Simulation summary

## tetragonal SnCoCu2S4 (I-42m, no. 121), r²SCAN-relaxed geometry
G0W0 from r2SCAN+U results
calculated Eg^dir: 1.07 eV

## zinc-blende InSb (F-43m), on the r2SCAN+rVV10 structure
G0W0 from HSE06 results
calculated Eg^dir: 0.36 eV
measured: band gap = 0.17 eV (zincblende, 300 K)

## wurtzite BeO (P6_3mc, no. 186)
LDA results
calculated Eg^dir: 7.94 eV
measured: band gap = 10.6 eV

## BiSeI (Pnma)
optB86b-vdW results
calculated Eg^dir: 1.44 eV
measured: BiSeI (Pnma): smallest direct gap = 1.39 eV (film, room-temperature photoluminescence peak)

## pyrite FeS2 (Pa-3), on the r2SCAN structure
DD-r2SCANH results
calculated Eg^dir: 1.57 eV

## orthorhombic ScSI (Pmmn, no. 59), using the r2SCAN-rVV10 relaxed structure
DD-r2SCANH with spin-orbit coupling results
calculated Eg^dir: 3.04 eV

## monoclinic Ti2La2O7
optB88-vdW results
calculated Eg^dir: 2.90 eV
measured: band gap = 3.8 eV (monoclinic perovskite)

## Ruddlesden-Popper TiSr2O4 (I4/mmm, no. 139)
r2SCAN+D3 results
calculated Eg^dir: 2.60 eV

## Ba(IO3)2·H2O (C2/c)
HSE06+D3 results
calculated Eg^dir: 5.29 eV

## Dy4GaSbS9 (Aea2), on the r2SCAN structure
HISS results
remark: 4f levels left out
calculated Eg^dir: 3.59 eV
measured: band gap = 2.58 eV (orthorhombic)

## perite (BiPbO2Cl), r²SCAN-relaxed geometry
r2SCAN0 results
calculated Eg^dir: 4.09 eV
measured: optical gap = 2.45 eV (at an unstated temperature, by diffuse reflectance, on a powder)

## defect chalcopyrite ZnGa2Se4 (I-4), on the r2SCAN structure
r2SCAN0 results
calculated Eg^dir: 3.46 eV
measured: band gap = 2.2 eV (defect chalcopyrite, 298 K, approximate)

## Be2(BO3)(OH) (Pbca)
B3LYP results
calculated Eg^dir: 7.90 eV

## hexagonal BiTeCl (P6_3mc, no. 186)
HSEsol results
calculated Eg^dir: 1.86 eV
measured: band gap = 0.7 eV (polar hexagonal layered, optical spectroscopy)

## Cs2Hg3S4 (Ibam), on the r2SCAN+rVV10 structure
G0W0 from PBE results
calculated Eg^dir: 3.03 eV
measured: optical gap = 2.8 eV (roughly, at an unstated temperature)

## monoclinic Cu2PbO2 (C2/c, no. 15)
HSE06 results
calculated Eg^dir: 1.91 eV
measured: band gap = 1.7 eV (powder, optical measurement)